First-principles data

- gamma-Cu3Sn in Fm-3m: DFT (LDA) density of states within about 0.2 eV of the Fermi energy 0.213 states/eV per atom, average electron speed at the Fermi level 12.35 10⁵ m/s
- Al3BN2P2 in P-4m2: TPSS calculated Eg (direct) 0.529 eV
- InGaAlN3 in P3m1, -0.8% biaxial strain in the (0001) plane: DFT-PBE cell volume per atom 12.7 Å³/atom
- B3 AlSb: DFT (LDA) calculated Eg (direct) 1.517 eV [experiment: smallest direct gap 2.2 eV (Gamma-point gap)]
- rock-salt LiCl in Fm-3m: PET-OMAD-S (machine-learned potential) (remark: without LO-TO splitting) highest phonon wavenumber at q = 0 (without LO–TO splitting) 198 cm^-1 [experiment: LiCl (Fm-3m): highest zone-centre phonon 201 cm⁻¹ (film, far-infrared transmission)]
- ordered Hf0.25Zr0.75N in P-6m2, hexagonal: DFT-PBEsol incompressibility 268 GPa
- MgHg in Pm-3m: DFT-PBEsol cell volume per atom 20.3 Å³/atom [experiment: volume 20.35 Å³/atom (diffraction)]
- K2S in Fm-3m, +2% uniaxial strain along [111]: DFT-PBEsol cell volume per atom 33.3 Å³/atom [experiment: unstrained K2S (Fm-3m): volume 33.65 Å³/atom (diffraction)]
- ordered Cs0.25Na0.75F in Pm-3m, cubic: DFT-PBE calculated bandgap energy 3.69 eV
- cubic AlP, +2% biaxial strain in the (001) plane, other dimensions held: GFN1-xTB (tight binding) strain energy per atom 7.829 meV/atom, average in-plane stress (tensile positive) 2.797 GPa
- AgAl3CoPt in P4mm, tetragonal: DFT-PBEsol net magnetization 0.10 μB per atom
- ordered In0.5Ga0.5N in R-3m, rhombohedral, -2% biaxial strain in the (0001) plane: DFT-PBEsol calculated Eg (direct) 0.719 eV [experiment: In0.5Ga0.5N (alloy, wurtzite, P63mc): band gap 1.75 eV (film, 295 K, optical absorption)]